DFT results

At the DFT (LDA) level, calcium magnesium vanadium iodide (CaMgVI6) [P312] (remark: doubtful: it includes the strain energy of another functional's geometry) shows an energy of mixing ΔE_mix (reference states: Mg2VI6 and Ca2VI6, both in space group P-31m) of 2.498 meV per atom. According to DFT-r2SCAN, intermetallic Ti3NbAl2Ru6 [C2/m] has a cell volume per atom of 14 Å³ per atom. According to rVV10, MoN2F4 [P-1] (at 4 GPa) has a maximum local spin moment of 1.210 μ_B. At the DFT-r2SCAN level, TiMo2NbC2 [Pm] shows a ΔEf of -0.5 eV/atom. At the PET-OMAD-S (machine-learned potential) level, intermetallic ZrAgInSn [Pmmm] shows a Hill shear modulus of 38.64 GPa, a VRH-averaged elastic modulus E of 101.6 GPa, a VRH Poisson's ratio of 0.314, a polycrystalline longitudinal elastic wave velocity vl of 4.018 km s⁻¹, a transverse acoustic velocity vT in polycrystalline form of 2.091 km s⁻¹ and a θD from elastic constants of 255.3 K. According to DFT-r2SCAN, CsCl-type FeSi has a VRH Poisson's ratio of 0.292, a polycrystalline longitudinal elastic wave velocity vl of 8.037 km s⁻¹, a transverse acoustic velocity vT in polycrystalline form of 4.359 km s⁻¹ and a θD from elastic constants of 668.5 K. Experimentally, FeSi (P213) has a Debye temperature of 515 K (calorimetric). At the DFT-PBEsol level, AsBa2O6Sc [Fm-3m] shows a frequency of the lowest Γ-point optical mode (negative values denote imaginary frequencies) of 133.3 1/cm, a relative permittivity εr (electronic contribution, averaged over directions) of 4.847, a mean long-wavelength refractive index of 2.202 and a Δn (ne − no) of 0.000. According to DFT-PBEsol, GeK2MgSe4 [I-42m] (+2.4% biaxial strain in the (110) plane) has a frequency of the lowest Γ-point optical mode (negative values denote imaginary frequencies) of 75.47 1/cm, a relative permittivity εr (electronic contribution, averaged over directions) of 5.382 and a mean long-wavelength refractive index of 2.320. At the DFT-r2SCAN level, intermetallic SrPt3Ga2 [P6/mmm] (remark: without LO-TO splitting) shows a top zone-centre optical mode of 236 1/cm. According to DFT-PBEsol, BaBi2Ca2OSr [I4mm] has a frequency of the lowest Γ-point optical mode (negative values denote imaginary frequencies) of 51.90 1/cm. At the DFT-r2SCAN level, B5N4P [I-4] (+1.6% uniaxial strain along [001]) shows an a-axis length of 6.032 Å, a cell length c of 3.884 Å, a volumetric mass density of 3.315 g/cm³, an average nearest-neighbor distance ⟨dNN⟩ of 1.622 Å, a shortest center-to-vertex distance in the B coordination polyhedron of 1.593 Å and a longest B–neighbour distance in the first coordination sphere of 1.845 Å. At the DFT-PBEsol level, BrCl2Cs3H3Rb3 [Cm] shows a Hill shear modulus of 6.67 GPa, a VRH-averaged elastic modulus E of 16.80 GPa, a maximum zone-centre phonon frequency ω_max of the modelled cell of 554.5 1/cm, an energy of mixing ΔE_mix (reference states: CsRbHCl and CsRbHBr, both in space group R3m) of 1.316 meV per atom, a VRH Poisson's ratio of 0.260 and a polycrystalline longitudinal elastic wave velocity vl of 2.509 km s⁻¹. According to DFT-r2SCAN, zincblende CdTe (at 1 GPa) has a VRH Poisson's ratio of 0.360, a polycrystalline longitudinal elastic wave velocity vl of 3.302 km s⁻¹, a transverse acoustic velocity vT in polycrystalline form of 1.543 km s⁻¹ and a θD from elastic constants of 159.0 K. In experiments on CdTe (sphalerite, F-43m) at ambient pressure, the Debye temperature is 163 K (0 K). In experiments on CdTe (zincblende, F-43m) at ambient pressure, the Poisson's ratio is 0.41, the longitudinal speed of sound is 3.35 km/s and the transverse speed of sound is 1.7 km/s (300 K). According to PET-OMAD-S (machine-learned potential), CaAg2Te2 [P-3m1] has a Hill shear modulus of 12.48 GPa, a VRH-averaged elastic modulus E of 34.43 GPa, a single-crystal elastic constant C11 of 73.82 GPa, a single-crystal elastic constant C12 of 38.58 GPa, a single-crystal elastic constant C13 of 34.16 GPa and a single-crystal elastic constant C33 of 67.32 GPa. According to DFT-r2SCAN, NiCo3 [Pm-3m] (on the lattice of MoCo3) (remark: without LO-TO splitting) has a top zone-centre optical mode of 233 1/cm. At the DFT-PBEsol level, scandium zirconium magnesium nitride (ScZr2MgN) [P4/mmm] (+2.4% biaxial strain in the (001) plane) shows a cell volume per atom of 18 Å³ per atom. According to rVV10, tin selenide (Sn2Se) [Cmcm] (at 2 GPa) has a density of states within about 0.2 eV of the Fermi energy of 0.121 states/eV per atom. According to DFT-r2SCAN, KLiCdO2 [C2/m] (remark: doubtful) has a directionally averaged hole effective mass (harmonic mean) of 2.306 m₀. According to rVV10, At2Cd [P4_2/nmc] has an incompressibility of 17 GPa. According to DFT-HSE06, intermetallic Pt2Pd2Hg [Immm] has a ΔEf of -0.1 eV/atom. At the optPBE-vdW level, tetragonal perovskite BaO3Pb (-1% biaxial strain in the (100) plane) shows a cell volume per atom of 16 Å³ per atom. In experiments on unstrained BaO3Pb (C2/m), the volume is 15.47 Å³/atom (diffraction). According to DFT-HSE06, ordered Hg0.4Zn0.6S [R3m] has a theoretical energy gap of 1.3 eV. At the optB88-vdW level, niobium carbide (Nb3C2) [R3m] (remark: doubtful: it includes the strain energy of another functional's geometry) shows a ΔEf of -0.5 eV/atom. At the SOGGA level, C2SiTi [R3m] shows an ε(0) of 20. At the SevenNet-0 (machine-learned potential) level, CaNiSi3 [I4mm] shows an incompressibility of 93 GPa. According to MS2, yttrium indium oxide (Y3InO) [Pm-3m] has a cell volume per atom of 22 Å³ per atom. According to GFN1-xTB (tight binding), B2NP [Pmc21] (+1.2% biaxial strain in the (001) plane) has a cell volume per atom of 9 Å³ per atom. At the DFT-r2SCAN level, ordered Ga0.25Al0.75As0.5Sb0.5 [P3m1] (remark: doubtful: differences from other cells or methods may come from unequal k-meshes, smearings or other settings; without LO-TO splitting) shows a top zone-centre optical mode of 371 1/cm. At the HSE12 level, potassium osmium fluoride (KOsF6) [R-3m] shows a single-crystal elastic constant C33 of 22.98 GPa, a single-crystal elastic constant C44 of 5.98 GPa, a maximum local spin moment of 1.747 μ_B, a VRH Poisson's ratio of 0.374, a polycrystalline longitudinal elastic wave velocity vl of 2.156 km s⁻¹ and a transverse acoustic velocity vT in polycrystalline form of 0.969 km s⁻¹. According to DFT-PBEsol, sodium silver antimonide (Na3Ag3Sb2) [R-3m] (+2% uniaxial strain along [0001]) has a strain energy per atom of 1.270 meV per atom and a σ_uniaxial (tensile > 0) of 0.798 GPa. At the SevenNet-l3i5 (machine-learned potential) level, ordered AlP0.25As0.25Sb0.5 [P-4m2] shows a Hill shear modulus of 25.98 GPa, a VRH-averaged elastic modulus E of 68.13 GPa, a single-crystal elastic constant C11 of 96.27 GPa, a single-crystal elastic constant C12 of 36.43 GPa, a single-crystal elastic constant C13 of 47.36 GPa and a single-crystal elastic constant C33 of 86.15 GPa. At the PET-OMat-S (machine-learned potential) level, ordered Mg0.25Hg0.25Cd0.5Te [Cm] shows a θD from elastic constants of 153.8 K.